First-principles data

1. beta-CoGa: DFT-r2SCAN (remark: doubtful: the average over energy may be far from the value at the Fermi level itself, and can even change the other way) near-Fermi-level density of states (DOS, window half-width ≈ 0.2 eV) 0.624 states/eV per atom
2. F2Mn2O3Rb2 (C2/m): DFT-r2SCAN total magnetic moment per atom 0.89 μB per atom
3. Co2RuSi6 (Immm): revPBE near-Fermi-level density of states (DOS, window half-width ≈ 0.2 eV) 0.464 states/eV per atom
4. PdTe2 (P-3m1), 2 GPa: PET-MAD-S 1.6 (machine-learned potential) lowest zone-centre optic mode frequency (negative when imaginary) 75.67 1/cm
5. AlCu (P-6m2): rVV10 lowest zone-centre optic mode frequency (negative when imaginary) 169.5 1/cm
6. Se4SnTi (I-4): DFT-r2SCAN effective mass of electrons 0.62 m_0
7. N2NbV (P3m1): PET-OMat-S (machine-learned potential) heat of formation -0.81 eV per atom
8. Pb4SnTe5 (C2/m): mBJ calculated E_g^dir 0.854 eV; vs lab value: Pb0.8Sn0.2Te (alloy, Fm-3m): band gap = 0.21 eV (300 K, p-type, near-surface region, from extrapolation of capacitance curve, electrolyte capacitance-voltage)
9. baddeleyite-type HfO2, (001)-plane biaxial strain: +1.5%: DFT-PBEsol (remark: doubtful) hole eff. mass (directional harmonic avg.) 2.463 m_0
10. In3GaS4 (Pm): r2SCAN+D3(BJ) heat of formation -0.75 eV per atom
11. CsNbO3 (Amm2): HSE06@PBE calculated E_g^dir 6.077 eV
12. CN5Ti6 (P2/m), uniaxial [010] strain of -3%: MACE-MPA-0 (machine-learned potential) V/N 9.5 A^3/atom
13. C2SiSn (P-4m2), (110)-plane biaxial strain: +1.5%: PBE+D3 (remark: doubtful) V/N 13.2 A^3/atom
14. C3NbSi2 (P3m1), (11-20) biaxial strain, ε_∥ = -3.6%, ε_⊥ = 0: DFT-r2SCAN average nearest-neighbour interatomic distance 1.877 Å, shortest C–neighbor distance in the first coordination shell 1.833 Å, largest C–ligand distance in the first coordination shell 2.099 Å
15. Hf3S5Se (P3m1): PBE+D3(BJ) hole eff. mass (directional harmonic avg.) 0.301 m_0, shear modulus (VRH average) 27.88 GPa, Young's modulus (Voigt–Reuss–Hill average) 67.43 GPa, elastic modulus C11 139.6 GPa, elastic modulus C12 25.68 GPa
16. 3C-CSi (F-43m): DFT-PBE (remark: without LO-TO splitting) highest-frequency Γ mode without LO–TO splitting 798 1/cm; vs lab value: highest zone-centre phonon = 797.5 cm⁻¹ (3C (zinc blende), 292 K, FTIR reflectance)